First-principles data

PET-MAD-S 1.6 (machine-learned potential) predicts that CuHgInS₄Si (I4̄, tetragonal) (keeping the AgCuHgSiS₄ lattice) (remark: without LO-TO splitting) has an ω_max(Γ) of 535 cm⁻¹.

DFT-r2SCAN gives Al₂As₅BGaIn (Cm, monoclinic) (+3% biaxial (001) strain at constant perpendicular cell length) (remark: without LO-TO splitting) an ω_max(Γ) of 556 cm⁻¹.

CHGNet 0.3.0 (machine-learned potential) predicts that NiPt (R3̄m, rhombohedral) (+2.25% (101̄0) biaxial strain) (remark: without LO-TO splitting) has an ω_max(Γ) of 179 cm⁻¹.

DFT-PBEsol predicts that rutile O₂Ti (shear strain of +3.6% between the [110] and [001] directions) (remark: without LO-TO splitting) has an ω_max(Γ) of 796 cm⁻¹. In the lab, unstrained O2Ti (P42/mnm) shows a highest zone-centre phonon of 828 cm⁻¹ (300 K, polarised Raman).